Simulation summary

Calculations on Ac2SeTeF2 in P-3m1 with r²SCAN yield a volume of 24.9 Å^3/atom. Calculations on Ga3Zn4CuY2 in No. 115 ((100) biaxial strain, ε = +1%) with HSE06 yield a volume of 18.3 Å^3/atom. With r²SCAN, we obtain for ordered Sn0.4Si0.2Ge0.4 in No. 160 a unit-cell edge length a of 4.230 Å, a lattice parameter c of 52.22 Å, a crystal density of 5.059 g/cm3 and a mean nearest-neighbour distance of 2.540 Å. Calculations on SbSO in No. 139 with HSE06 (remark: doubtful) yield a calculated lowest direct band-gap energy E_dir of 1.349 eV. With r²SCAN, we obtain for dilithium oxide in No. 136 a unit-cell edge length a of 4.277 Å, a lattice parameter c of 3.070 Å, a crystal density of 1.767 g/cm3 and a mean nearest-neighbour distance of 1.889 Å. Experiment gives Li2O (Fm-3m) a density of 2.013 g/cm³ (given as specific gravity). With r2SCAN+D3(BJ), we obtain for Na2Se5 in No. 12 a ΔHf of -0.57 eV atom⁻¹. With r²SCAN, we obtain for PbAgZr in No. 139 a crystal density of 10.14 g/cm3, a mean nearest-neighbour distance of 2.967 Å, a unit-cell edge length a of 4.181 Å, a lattice parameter c of 15.23 Å and a mean distance between the lead site and the 9 closest atoms of 2.988 Å. With r²SCAN, we obtain for SnMg4Se2Te3 in No. 160 a volume of 25.2 Å^3/atom. With r²SCAN, we obtain for NbCrMo2C2N2 in P-3m1 (-1.5% uniaxial strain along [11-20]) a volume of 9.9 Å^3/atom. With M06-SX, we obtain for Al4B2P5Sb in No. 156 a calculated bandgap energy of 0.00 eV. Calculations on MnUBa2O6 in No. 225 with optB88-vdW+U (remark: doubtful: the cell isn't fully relaxed) yield a max. atomic spin moment ms of 1.798 μ_B. Calculations on VBiF6 in No. 225 with PBEsol yield a total magnetic moment per atom of 0.25 μ_B/atom. With HSE12+SOC, we obtain for Ni2Co4WMo in No. 65 ((010) biaxial strain, ε = +1.2%) a calculated bandgap energy of 0.00 eV. Calculations on CuAgSrBaO4 in No. 47 (+2.4% [100]/[001] shear strain) with PET-MAD-S 1.6 (machine-learned potential) yield a strain energy Es of 0.974 meV per atom and a shear stress σs of 0.895 GPa. With PBEsol, we obtain for ZrTiIr6 in Fm-3m (-0.8% uniaxial strain along [001]) a N(E) within ~0.2 eV of EF of 0.719 states/eV per atom, a strain energy Es of 0.807 meV per atom and a uniaxial stress (tension positive) of -2.263 GPa. With r2SCANh, we obtain for ZrBiLaSrO6 in No. 146 a calculated lowest direct band-gap energy E_dir of 4.724 eV and an optical transition energy (median) of 8.566 eV. With LDA, we obtain for Sc4AgNi2Cd in R-3m (remark: doubtful: it includes the strain energy of another functional's geometry) a ΔHf of -0.32 eV atom⁻¹. With N12, we obtain for FeMnGe2 in No. 123 ((100) biaxial strain, ε = -1.5%) a total magnetic moment per atom of 0.14 μ_B/atom. Calculations on NiZn2K3Na3O6 in No. 157 with r²SCAN yield a crystal density of 2.581 g/cm3, a mean nearest-neighbour distance of 2.046 Å, a unit-cell edge length a of 5.931 Å, a lattice parameter c of 9.962 Å and a mean distance between the potassium site and the 3 closest atoms of 2.403 Å. With LDA, we obtain for CuPd3O in No. 221 a volume of 13.2 Å^3/atom. Calculations on Bi3CdMg3Cs in No. 25 with r²SCAN yield a direction-averaged hole mass mh (harmonic mean) of 0.281 m_0, a shear modulus (VRH average) of 13.74 GPa, a Hill Young's modulus EH of 34.16 GPa, a Voigt-Reuss-Hill Poisson ratio ν_VRH of 0.243 and a vL (polycrystal) of 2.647 km/s. With r2SCAN+D3(BJ), we obtain for NbTaI6Br2 in No. 5 (under uniaxial strain of -0.75% in the [010] direction) a strain energy Es of 0.427 meV per atom and a uniaxial stress (tension positive) of -0.532 GPa. With PET-OMat-S (machine-learned potential), we obtain for AgHg2GaTe4 in I-42m a lowest q = 0 optical phonon frequency ν_opt (minus sign if imaginary) of 24.29 1/cm. Calculations on LiNbTe2 in P63/mmc with r²SCAN yield a volume of 22.9 Å^3/atom. Calculations on SnInNi3S2 in No. 166 ((0001) biaxial strain, ε = +0.75%) with HSE06 yield a calculated bandgap energy of 0.00 eV. Calculations on SnCd4Se5 in No. 139 (under uniaxial strain of +1.5% in the [110] direction, other dimensions fixed) with PET-OMat-S (machine-learned potential) yield a strain energy Es of 1.656 meV per atom and a uniaxial stress (tension positive) of 1.390 GPa. Calculations on Sn3MgPbSe2Te3 in No. 38 ((001) biaxial strain, ε = +1%) with PET-OMat-S (machine-learned potential) yield a volume of 31.1 Å^3/atom. With HSE06, we obtain for Ga2Ru in No. 70 ((001) biaxial strain, ε = +0.5%) a volume of 14.1 Å^3/atom. With PET-OMat-S (machine-learned potential), we obtain for AlFeMn2 in No. 225 (remark: not the ground state) a lowest q = 0 optical phonon frequency ν_opt (minus sign if imaginary) of 224.2 1/cm. Calculations on layered perovskite strontium pyroniobate in No. 36 with SevenNet-0 (machine-learned potential) yield a volume of 14.5 Å^3/atom. Experiment gives it a volume of 13.58 Å³/atom (diffraction). Calculations on SnAl7Cu4Ni2 in No. 6 with MACE-MPA-0 (machine-learned potential) yield a volume of 14.6 Å^3/atom. With PET-OMAD-S (machine-learned potential), we obtain for HgPb3Te4 in No. 123 a volume of 31.9 Å^3/atom.